Simulation summary

Compound	Space group	Case	Functional	Remark	Volume [Å³ per atom]	measured
Nb₅W₄Cr	P4/mmm, tetragonal	-	SevenNet-l3i5 (machine-learned potential)	-	16.8	-
C₂₂H₁₄N₂O₂S	C2/c, monoclinic	+1.6% equibiaxial strain in (100)	rVV10	-	10.5	unstrained C22H14N2O2S (C2/c): volume = 10.67 Å³/atom (293 K, diffraction)
KGdSSe	R3m, rhombohedral	-	r2SCAN	-	28.0	-
Co₂PdPtFe₈	C2/m, monoclinic	-	EAM (force field)	-	11.8	-
V₂Os	P3̄m1, trigonal	-	PBEsol	-	13.2	-
MgZn₂Se₃	P3̄m1, trigonal	-	PBEsol	-	19.0	-
AgHfNbC	P2/m, monoclinic	-	MACE-MPA-0 (machine-learned potential)	-	16.0	-
V₃Mo₄	I4/mmm, tetragonal	-1.5% equibiaxial strain in (110)	PET-OMAD-S (machine-learned potential)	-	14.0	-
Sr₄CuAuAs₂	P4/mmm, tetragonal	P4/mmm-ordered, unlike-pair fraction 33%	SevenNet-l3i5 (machine-learned potential)	-	28.1	-
ZnSe	P6₃/mmc, hexagonal	-	SevenNet-l3i5 (machine-learned potential)	-	19.4	ZnSe (F-43m): volume = 22.55 Å³/atom (diffraction)
V₇Cu	I4/mmm, tetragonal	-	r2SCAN	-	13.1	-
Pb2Sn3HgTe6	C2/m	-0.8% uniaxial strain along [010]	r2SCAN	-	32.5	-
WZnAl2	I-4m2	-	LDA	-	14.0	-
Ti₂WMoCo₈	P3m1, trigonal	-	EAM (force field)	-	13.0	-
HfZr₂C₂	P3m1, trigonal	-	PBEsol	-	15.2	-
C7H10N2O2	P-1	at 4 GPa	rVV10	doubtful: the cell isn't fully relaxed	7.1	C7H10N2O2 (P-1) at ambient pressure: volume = 9.08 Å³/atom (diffraction)
In₃GaAs₂Sb₂	Pmm2, orthorhombic	+3% equibiaxial strain in (001)	r2SCAN	-	31.0	-
Ti₂TaNbCo₄Al₄	Cm, monoclinic	-3% equibiaxial strain in (001)	r2SCAN	-	13.4	-
WNi3	Pmmn	-	PBEsol	-	11.5	-
In₅P₂N₂Sb	C2, monoclinic	-	GAM	-	23.7	-
Mn2Al	I4/mmm	+0.5% biaxial strain in the (110) plane	optPBE-vdW	-	11.7	-
Ti₂CoGe₂	C2/m, monoclinic	15 GPa	PET-OMat-S (machine-learned potential)	-	13.7	-
Pb₂SiC	R3m, rhombohedral	1.5 GPa	r2SCAN+rVV10	-	20.9	-
zinc-blende SiGe	-	under uniaxial strain of +1% in the [001] direction	HSE06	-	21.4	-
BaAg₂InSe₄	I4̄2m, tetragonal	-	PBEsol	-	26.3	-
Zr₂RuPt₃Si₄	P4̄m2, tetragonal	5 GPa	PET-OMAD-S (machine-learned potential)	-	15.3	-
Ga₂Al₄P₅As	P3m1, trigonal	-	GFN1-xTB (tight binding)	-	21.8	-
Mg₂Hg₂S₃Se	C2/m, monoclinic	-	PBEsol	-	19.7	-
CSe₂	P4₂/mnm, tetragonal	relaxed from P42/mnm	HSE06+D3	-	35.6	-
n = 3 Ruddlesden–Popper Sr₄Ti₃O₁₀	-	-	rigid-ion Morse (force field)	-	12.8	-
ScInCS	P2/m, monoclinic	under uniaxial strain of +1.5% in the [001] direction	r2SCAN	-	16.2	-
Ca₄Al₂Ge₂AsP	Pm, monoclinic	-	r2SCAN	-	24.2	-